Q: What does r²SCAN give for W3O5 (Pnma)?
A: The formation enthalpy is -1.87 eV/atom.

Task: estimate the r²SCAN result for GaCuMn (Imma).
Answer: density 7.53 g/cm^3, energy above the convex hull of competing phases 28 meV atom⁻¹, cohesive energy per atom 3.48 eV/atom and DOS at the Fermi level 0.28 per eV per atom

Task: estimate the r2SCAN+rVV10 result for Ag2Nb2S5 (Pmc21).
Answer: theoretical direct band gap 0.40 eV

Q: What does r2SCAN+rVV10 give for TaFe3Se5 (P-1)?
A: The highest magnetic moment on any atom is 3.09 Bohr magnetons, the Js is 0.01 T, the magnitude of the spin polarisation P at the Fermi energy is 30 % and the E(lowest non-FM order) − E(FM) is -216 meV per magnetic atom.

In experiments on B6P (R-3m), the band gap is 3.35 eV.
Q: What does HSE give for B6P (R-3m)?
A: The theoretical energy band gap is 3.22 eV.

Task: estimate the r²SCAN result for Ga3Cr2Si (Aem2).
Answer: volume per atom 15.1 Å³ per atom

Q: What does r²SCAN give for Cu3Au-type SnPt3?
A: The theoretical energy band gap is 0.00 eV.

Q: What does r²SCAN give for Co7B (Im-3m)?
A: The shear elastic modulus is 97 GPa and the Young's modulus (Y) is 254 GPa.

Task: estimate the PBEsol+DMFT at 600 K with a fixed double counting result for Lu2Co15Ru2 (R-3m) (double counting: fixed, kelvin: 600).
Answer: magnetic-ion PDOS normalized to the total DOS at the poorer DMFT gap edge (0 when the gap is absent or determined by a wide band) 0.00 %

Q: What does r2SCAN+rVV10 give for MgCdSe2 (I-42d)?
A: The volume per atom is 27.1 Å³ per atom.

Q: What does r2SCAN+U give for KMn4Fe2O12H (C2/m)?
A: The magnetic moment per atom is 0.10 μB per atom.

Task: estimate the r2SCAN+U result for Cu8Cd2Fe4Sc2Sb2O21 (P1) (remark: the magnetic order is undecided).
Answer: highest magnetic moment on any atom 4.03 Bohr magnetons, Js 0.00 T and E(lowest non-FM order) − E(FM) -132 meV per magnetic atom

Task: estimate the r2SCAN+rVV10 result for Pb2SbI (R-3m).
Answer: volume per atom 35.6 Å³ per atom

Task: estimate the r2SCAN+U+rVV10 result for Fe5Te2I8 (Cm).
Answer: highest magnetic moment on any atom 3.65 Bohr magnetons, Js 0.00 T and E(lowest non-FM order) − E(FM) -82 meV per magnetic atom

Task: estimate the r²SCAN result for VLuSi (P-62m).
Answer: bulk modulus 99 GPa

Q: What does r²SCAN give for the AuOs3Hf4 (111) surface (Im-3m)?
A: The specific surface energy is 2.32 J/m2.

Q: What does r²SCAN give for BeMgC (P4/nmm)?
A: The theoretical energy band gap is 1.77 eV.

Q: What does GGA-PBEsol give for TiIr3O8 (P2)?
A: The formation enthalpy is -1.34 eV/atom.

Task: estimate the r²SCAN result for RhFe2Ta (P4/mmm).
Answer: density 11.99 g/cm^3, energy above the convex hull of competing phases 24 meV atom⁻¹, cohesive energy per atom 5.93 eV/atom and DOS at the Fermi level 0.44 per eV per atom

Q: What does GGA-PBEsol give for Sn2InV9 (Cmcm)?
A: The bulk modulus is 150 GPa.

Task: estimate the r²SCAN result for CuV (P2_1/m) (spin polarisation off).
Answer: volume per atom 12.4 Å³ per atom

In the lab, Fe3O4 (cubic, Fd-3m) shows a density of 5180 kg/m³, or 5.18 g/cm³ (293 K).
Task: estimate the r2SCAN+U result for Fe3O4 (I2_12_12_1).
Answer: density 5.08 g/cm^3 and energy above the convex hull of competing phases 16 meV atom⁻¹

Q: What does r2SCAN+U give for FeVSiO5 (C2/c)?
A: The volume per atom is 11.2 Å³ per atom.

Q: What does r2SCAN+rVV10 give for MoSnN (Pmc2_1)?
A: The formation enthalpy is -0.31 eV/atom.